DFT results

## Pd2Si (space group P31m), Re substituting for Si (site 2 of 2), 1 in 9
PBEsol results
mean density of states in a window of roughly ±0.4 eV centred on EF: 0.328 states/eV per atom

## Cu5Pt6Sb, (001)-oriented film, approximately 12 Å thick, indexed in the ordered unit cell, with Au on the outermost Cu sites
HSE06 results
WF: 5.40 eV

## ZnAgPdBa (11-20) surface (space group R3m, rhombohedral), film 6.7 angstroms in thickness
r2SCAN results
surface energy γ: 0.74 J/m2

## ordered W0.25Mo0.75S2 (space group P-6m2, hexagonal), neutral V_{Mo} (site 2 of 2), 48-atom simulation cell, with respect to the elemental phases
rev-vdW-DF2 results
defect formation energy: 6.73 eV

## AlV7 (space group R-3m, rhombohedral), Tl_{Al}, site fraction 1/4
LDA results
mean density of states in a window of roughly ±0.4 eV centred on EF: 1.292 states/eV per atom

## Cd4Mg2S5Se (space group Cm, monoclinic), neutral Mg_{i}, 36-atom supercell
r2SCAN results
max. displacement of host atoms: 2.689 Å

## TiSi (space group Cmmm), (010) surface, 6.2 Å film
LDA results
mean density of states in a window of roughly ±0.2 eV centred on EF: 0.819 states/eV per atom

## Mo4W4Ta (space group I4/mmm, tetragonal)
PET-OMat-S (machine-learned potential) results
cell volume per atom: 16.2 Å³/atom

## Ti5TaIr2 (space group P-4m2)
MS1 results
mean density of states in a window of roughly ±0.4 eV centred on EF: 1.113 states/eV per atom

## In4Ga3Sb7 (space group I-4m2), neutral In vacancy (site 2 of 2), 28-atom cell
HSE06 results
calculated energy separation between the highest filled and lowest empty states: 0.000 eV

## fergusonite lanthanum orthoniobate, As_{Nb}, site fraction 1/4
AM05 results
remark: doubtful: it includes the strain energy of another functional's geometry
energy of substitution: 4.21 eV

## Ta4Ti3SiC4 (space group P3m1, trigonal), Hf_{Ta} (site 1 of 4), site fraction 1/16
r2SCAN results
energy of substitution: -0.44 eV

## In7Y (space group Fm-3m, cubic), Cd_{In} (next to 10 In and 2 Y), site fraction 1/28
r2SCAN+SOC results
energy of substitution: 0.14 eV

## Ni2PtFe2Mn (110) surface (space group P4mm, tetragonal), film 3.7 angstroms in thickness
PBEsol results
remark: not the ground state
WF: 4.81 eV

## Mo3ReS5Se3 (space group Cm), neutral S vacancy (site 5 of 5), 24-atom cell
rVV10 results
mean density of states in a window of roughly ±0.4 eV centred on EF: 0.408 states/eV per atom

## Au2Pd9Pt (space group P4/mmm, tetragonal)
TM results
mean density of states in a window of roughly ±0.4 eV centred on EF: 1.494 states/eV per atom

## NiRu2Mo3 (11-20) surface (space group P-6m2, hexagonal), film 5.4 angstroms in thickness
LDA results
WF: 4.24 eV

## KC2N2Br (space group C2/m, monoclinic)
PBEsol results
K0: 10 GPa

## RhCr8 (101) surface (space group I4/mmm, tetragonal), film 8.1 angstroms in thickness
r2SCAN+rVV10 results
WF: 4.12 eV

## Sr2ZnPAs (space group P21/m), (100) surface, 14.1 Å film
HSE06 results
calculated band gap Eg: 1.07 eV

## Cu2NiRu (11-20) surface (space group R3m, rhombohedral), film 7.7 angstroms in thickness
HSE03 results
remark: doubtful: it includes the strain energy of another functional's geometry
surface energy γ: 2.06 J/m2

## cubic spinel V2MgO4
vdW-DF results
remark: not the ground state
mean density of states in a window of roughly ±0.4 eV centred on EF: 0.587 states/eV per atom
spin polarization near EF: 89.81 %
highest spin magnetic moment among all atomic sites: 1.830 Bohr magnetons
measured: ordered moment = 0.47 μB (for V, the component along c, at a low temperature, by neutron diffraction, on a single crystal)

## zinc perrhenate (space group P-3m1, trigonal)
rev-vdW-DF2 results
electron band mass: 2.77 m_e

## chalcopyrite copper indium ditelluride, Sb_{In}, site fraction 1/8
r2SCAN+rVV10 results
calculated widest band gap in the vicinity of the Fermi level: 0.203 eV
calculated energy separation between the highest filled and lowest empty states: 0.203 eV
measured: undoped CuInTe2 (chalcopyrite, I-42d): band gap = 0.98 eV

## Na5HCl4 (space group I4/mmm), (100) surface, 7.8 Å film
HSE06 results
z_max − z_min of the slab's atomic positions: 6.365 Å
minimum distance between any two atoms: 2.357 Å

## AuSb2S2 (space group P-1), Zn substituting for Au, 1 in 6
rVV10 results
a: 3.943 Å
b lattice parameter: 7.428 Å
lattice constant c: 9.153 Å
average distance from the impurity site to the 6 nearest atoms: 2.774 Å
volume change per atom: 0.189 %

## anhydrous magnesium sulfate (space group Pmn21, orthorhombic), neutral V_{O} (site 1 of 3), 24-atom supercell
HSE06 results
calculated widest band gap in the vicinity of the Fermi level: 7.150 eV
calculated energy separation between the highest filled and lowest empty states: 7.150 eV

## zirconium(IV) silicate (space group I41/amd, tetragonal), Lu_{Zr}, site fraction 1/8
r2SCAN+rVV10 results
remark: doubtful
net μ_spin per cell: 0.217 Bohr magnetons
highest spin magnetic moment among all atomic sites: 0.011 Bohr magnetons

## PtSc6Te2 (10-10) surface (space group P-62m, hexagonal), film 13.4 angstroms in thickness
r2SCAN+SOC results
remark: doubtful: it includes the strain energy of another functional's geometry
surface energy γ: 0.84 J/m2

## Cr4AlTe8 (space group F-43m), (001) surface, 11.1 Å film
PBEsol results
mean density of states in a window of roughly ±0.2 eV centred on EF: 0.246 states/eV per atom
spin polarization near EF: 86.17 %
highest spin magnetic moment among all atomic sites: 2.941 Bohr magnetons

## AlW (110) surface (space group P4/nmm, tetragonal), film 11.5 angstroms in thickness
PET-OMAD-S (machine-learned potential) results
surface energy γ: 2.25 J/m2

## Ag2CdSiTe4 (space group I-42m)
PBEsol results
second-order elastic constant C33: 58.88 GPa
second-order elastic constant C44: 21.14 GPa
Poisson's ratio (Voigt–Reuss–Hill average): 0.355
polycrystalline longitudinal sound velocity: 3.396 km/s
transverse sound velocity vt of the polycrystalline aggregate: 1.612 km/s
Debye temperature (elastic): 172.4 K